Simulation summary

intermetallic Zr2TiFe2Cu in I4/mmm
functional: PET-OMat-S (machine-learned potential)
volume per atom: 16 Å³/atom

intermetallic CaCuBi in F-43m
functional: PBEsol
volume per atom: 24 Å³/atom

Rh8Ni6SnGe (rhodium nickel tin germanide) in Cmmm
functional: PBEsol
volume per atom: 13 Å³/atom

LaNiSi2 (lanthanum nickel silicide) in R-3m
functional: PBEsol
volume per atom: 18 Å³/atom

intermetallic VCr2Co5 in I4/mmm
functional: PBEsol
volume per atom: 10 Å³/atom

YRhZn in P-62m
functional: r²SCAN+rVV10
volume per atom: 19 Å³/atom

chalcopyrite copper gallium diselenide
functional: TM
volume per atom: 22 Å³/atom
expt.: volume = 21.76 Å³/atom (293 K, diffraction)

CdHgZn2Se4 (cadmium mercury zinc selenide) in Pm
functional: Stillinger-Weber (force field)
volume per atom: 25 Å³/atom